Computed values

In experiments on unstrained Cu2MnSn (Fm-3m), the net moment is 1.03 μB/atom. With optB88-vdW, we obtain for orthorhombic Cu2MnSn [Cmcm] (biaxially strained by -2.25% in the (100) plane, cell otherwise fixed) a net spin moment of 0.83 μB per atom. Calculations on cubic PdAl2 [Fm-3m] with DFT (PBE) yield a V/N of 17.5 Å^3/atom. Calculations on WSe3 [Pbca] with RPBE (remark: doubtful: it includes the strain energy of another functional's geometry) yield a formation enthalpy of -0.11 eV atom⁻¹. Experimentally, In2O3 (R-3c) has a volume of 12.61 Å³/atom (diffraction). With MACE-MPA-0 (machine-learned potential), we obtain for orthorhombic In2O3 [Pbcn] a V/N of 12.8 Å^3/atom. Calculations on tetragonal In2AlAs3 [I-4m2] with DFT-LDA yield a V/N of 25.5 Å^3/atom. With r2SCAN meta-GGA, we obtain for trigonal CaTiO2Te [P3m1] (sheared by +4.5% between the [0001] and [1-100] axes) an electronic density of states near the Fermi level (within about 0.2 eV) of 0.140 states/eV per atom, an E(ε) − E(0) of 4.914 meV per atom and a shear stress σs of 2.016 GPa. With MACE-MPA-0+D3(BJ) (machine-learned potential), we obtain for monoclinic GaAl3N4 [Pm] a V/N of 10.7 Å^3/atom. Calculations on hexagonal Zr3Si3N8 [P-6] with MACE-MPA-0 (machine-learned potential) yield a stiffness matrix element C44 of 19.75 GPa and a ν_VRH of 0.434. With PET-OMat-S (machine-learned potential), we obtain for orthorhombic CoPt2Ni2 [Imm2] a formation enthalpy of -0.04 eV atom⁻¹. With WC, we obtain for hexagonal SrPtSb [P-6m2] an electronic density of states near the Fermi level (within about 0.2 eV) of 0.479 states/eV per atom and a mean carrier speed at the Fermi energy of 6.217 10⁵ m/s. Experimentally, unstrained Al2O3 (R-3c) has a volume of 8.49 Å³/atom (298 K, diffraction). With r2SCAN meta-GGA, we obtain for rhombohedral Al2O3 [R3m] (ε_biax = -3% in the (0001) plane) a V/N of 8.6 Å^3/atom. Experimentally, Cu (Fm-3m) has a bulk modulus of 138 GPa (fcc). Calculations on fcc Cu with DFT (PBEsol) yield a bulk modulus B0 of 166 GPa. With optB88-vdW, we obtain for rocksalt AgF [Fm-3m] (-2.4% strain applied along the [001] axis) an E(ε) − E(0) of 1.222 meV per atom and a σ (uniaxial, tension positive) of -1.148 GPa. When MnFe2O4 (spinel, Fd-3m) is measured, the ordered moment is 4.6 μB (powder, for Mn, 4.2 K, mean over tetrahedral A site, about 81% Mn, rest Fe, neutron diffraction). With DFT (PBEsol), we obtain for cubic MnFe2O4 [F-43m] (remark: doubtful) a largest on-site spin moment of 3.243 μB. Calculations on rhombohedral SrFe2HfO6 [R3] (ε_biax = +3% in the (0001) plane) with MACE-MPA-0 (machine-learned potential) yield a V/N of 12.7 Å^3/atom. With RPBE, we obtain for LiBiHfZrO6 [I-4] a theoretical min. direct gap of 2.094 eV. Calculations on Zr3CN2 [C2/m] with WC (remark: doubtful: it includes the strain energy of another functional's geometry) yield a formation enthalpy of -1.81 eV atom⁻¹. Calculations on hexagonal MoSiC2 [P6_3mc] with DFT-LDA yield a wavenumber of the lowest-lying optical phonon at the Brillouin zone centre (negative if imaginary) of 76.96 cm^-1. Calculations on triclinic SiO2 [P1] (ε_biax = -1.2% in the (001) plane) with DFT (PBEsol) yield a maximum first-shell bond length around silicon of 1.644 Å and a strain perpendicular to the (001) plane of 1.109 %. Calculations on tetragonal Zr2GeSiO8 [I-4] (-2.4% strain applied along the [110] axis) with DFT (PBE) yield a c of 10.73 Å, a ρ of 5.507 g/cm3, an average nearest-neighbor distance of 1.790 Å, a min. O–1NN distance of 1.663 Å, a maximum first-shell bond length around oxygen of 1.784 Å and an average strain perpendicular to the loading direction of 0.780 %. Calculations on cubic spinel ZnIn2O4 (ε_biax = -1% in the (001) plane) with MACE-MPA-0 (machine-learned potential) yield an E(ε) − E(0) of 1.529 meV per atom and an average in-plane stress (tensile positive) of -1.863 GPa. Calculations on tetragonal Ti2N2O [I4/mmm] with HSE06 hybrid DFT yield a theoretical E_gap of 1.68 eV. Calculations on Ge3Si [C2/m] (-3% biaxial strain in the (001) plane) with PET-MAD-S 1.6 (machine-learned potential) yield an E(ε) − E(0) of 18.03 meV per atom and an average in-plane stress (tensile positive) of -4.632 GPa. With r2SCAN meta-GGA, we obtain for trigonal HfSSe [P3m1] (+4.5% [0001] uniaxial strain, lateral dimensions fixed) a theoretical E_gap of 0.86 eV.